DFT results

compound; space group; case; functional; remark; electron affinity [eV]; expt.
α-germanium(II) selenide; -; isolated sheet, number of layers: 2; LDA; -; 3.74; GeSe (Pnma): electron affinity = 4.27 eV (ionisation energy less the band gap)
2H-tungsten(IV) telluride; -; isolated sheet, number of layers: 3; rVV10; -; 3.85; -
SnTiS4; Imma; (110) surface plane, 7.6 Å thick film; HSE06; doubtful: the cells may differ in a second way, such as a distortion that only some of them made, so their differences needn't come from the stated change; 5.37; -
SnSiP2; -; isolated sheet; PBE+D3(BJ); doubtful; 4.27; -
Y3LaO6; P3m1; (11-20) surface plane, 7.4 Å thick film; PBE; -; 0.82; -
Al4InSb5; R3m; (11-20) surface plane, 6.7 Å thick film; PBE; -; 4.72; -
α-cristobalite-like carbon dioxide; -; (100) surface plane, 4.1 Å thick film; LDA; -; 3.71; -
MgHgZnTe3; Imm2; (100) surface, 6.7 Å film; PBEsol; -; 3.88; -
Al2NP; P3m1; (11-20) surface, 5.2 Å film; SCAN; -; 3.81; -
PAsO4; Pnma; isolated sheet, 1-layer; r2SCAN+D3(BJ); -; 4.15; -
PtKCsCl3Br3; R3m; (11-20) surface plane, 3.7 Å thick film; PBEsol; -; 4.47; -
ZnCd2Te3; P3m1; (11-20) surface plane, 4.6 Å thick film; HSE06@PBE; -; 3.18; -
Ge3SSeTe; P3m1; (11-20) surface plane, 7.9 Å thick film; PBEsol; -; 4.11; -
Pb2SSe; P4/mmm; (110) surface plane, 8.9 Å thick film; LDA; -; 3.95; -
4H-gallium monoselenide; -; isolated sheet, 1-layer; PBE+D3; -; 3.62; GaSe (phase not stated): electron affinity = 3.35 eV
CdSiNSb; P3m1; (11-20) surface plane, 3.9 Å thick film; LDA; -; 3.46; -
ZnMgO2; P3m1; (11-20) surface plane, 9.9 Å thick film; HSE06@PBE; -; 3.52; -
KCl; -; (110) film, about 9 Å thick, with Na for the outermost K; PBEsol; -; 2.18; -
SnGe2Te3; Cm; (010) surface, 8.6 Å film; LDA; -; 4.33; -
HSnPO3; Cc; isolated sheet, number of layers: 2; HSE06@PBE; -; 2.01; -
TaSi3C4; P3m1; (11-20) surface plane, 6.3 Å thick film; r2SCAN; -; 4.08; -
PtSnS2Se2; -; isolated sheet; HSE06@PBE; -; 4.45; -
B2 potassium iodide; -; (110) surface plane, 9.2 Å thick film; PBE; -; 2.01; KI (Fm-3m): electron affinity = 1.1 eV
CdMgSSe; P3m1; (11-20) surface plane, 8.3 Å thick film; PBE0@PBE; -; 3.30; -
zinc-blende SiSn; -; (110) surface plane, slab thickness 8.6 Å, H-passivated; PBEsol; -; 3.49; -
α-cristobalite silicon(IV) oxide; -; (001) surface plane, 8.8 Å thick film; PBE; -; 3.75; SiO2 (amorphous): electron affinity = 0.9 eV (300 K, approximate)
ZnCdTe2; -; (11-20) surface slab, approx. thickness: 9 Å, orientation: {110} (parent cubic basis), substitution: Se for outermost Te; PBE; -; 3.87; -
GeSb2Se2Te2; -; neutral Se monovacancy (next to 3 Sb) in a sheet, supercell of 28 atoms; optB88-vdW; doubtful; 5.73; -
Sn3Se2S4; -; substitutional Zr on the Sn site (site 1 of 2) in a sheet, 1/12 substitution; PBE; -; 5.52; -
GaLaBaO4; I4mm; (100) surface plane, 4.0 Å thick film; optB88-vdW; -; 1.62; -
Ge4SSe3; Pmc21; sheet, 1 layer; r2SCAN; -; 3.26; -
magnesium metastannate (MgSnO3); -; (0001) surface slab, ~10 Å thick, outermost Mg replaced by Ca; HSEsol; -; 0.98; -